cubic Al₁₃Ge₄Mn₄ (space group F4̄3m) was studied in DFT-PBE, where its lattice constant a equals 10.96 Å. monoclinic Cu₂In₂S₃Se (space group C2) (+1% [010] uniaxial strain) was studied in DFT-PBE, where its energy relative to the unstrained cell equals 0.220 meV/atom and its uniaxial stress, positive in tension equals 0.412 GPa. Within DFT-PBE, Ge3SiO8 (space group P2/m) is found to have a volume of 9.3 Å³/atom. Ba4Zr3SnO12 (space group P4/mmm) was studied in DFT-r2SCAN, where its lowest optical phonon at the zone centre (negative if imaginary) equals 62.68 cm⁻¹. monoclinic CuZr (space group Cm) ((001) plane strained biaxially by +1.5%) was studied in DFT-PBE, where its longest distance from Zr to its first shell of neighbours equals 3.368 Å and its strain normal to the (001) plane equals -1.788 %. Within PET-MAD-S 1.6 (machine-learned potential), hexagonal BiHg₆P (space group P6̄m2) (remark: doubtful: it includes the strain energy of another functional's geometry) is found to have an energy of formation of 0.33 eV/atom. CaPbAl4Se8 (space group P422) was studied in revPBE (remark: doubtful: it includes the strain energy of another functional's geometry), where its energy of formation equals -1.05 eV/atom. layered LiNiO2 (space group R-3m) (-1.5% biaxial strain in the (0001) plane) was studied in PET-OMat-S (machine-learned potential), where its volume equals 8.5 Å³/atom. CaCoO2 (space group P4/mmm) (-1% uniaxial strain along [100]) was studied in DFT-PBEsol, where its density of states within about 0.2 eV of the Fermi level equals 0.733 states/eV per atom, its mean Fermi velocity equals 2.842 10⁵ m/s, its spin polarisation near the Fermi level equals -73.76 %, its largest spin moment on one atom equals 1.718 μB, its energy relative to the unstrained cell equals 0.664 meV/atom and its uniaxial stress, positive in tension equals -2.128 GPa. 4H-zinc(II) sulfide (initially P63mc, polymorph 2) was studied in DFT-r2SCAN, where its calculated smallest direct gap equals 2.757 eV. As measured, ZnS (P63mc) has a band gap of 3.85 eV (4H). HfP2S6 (space group Fdd2) (+0.5% biaxial strain in the (001) plane) was studied in DFT-r2SCAN (remark: doubtful), where its mean electron mass equals 1.80 m_e. fct CoPt was studied in DFT-PBEsol, where its volume equals 12.9 Å³/atom. Experiment gives CoPt (P4/mmm) a volume of 13.34 Å³/atom (diffraction).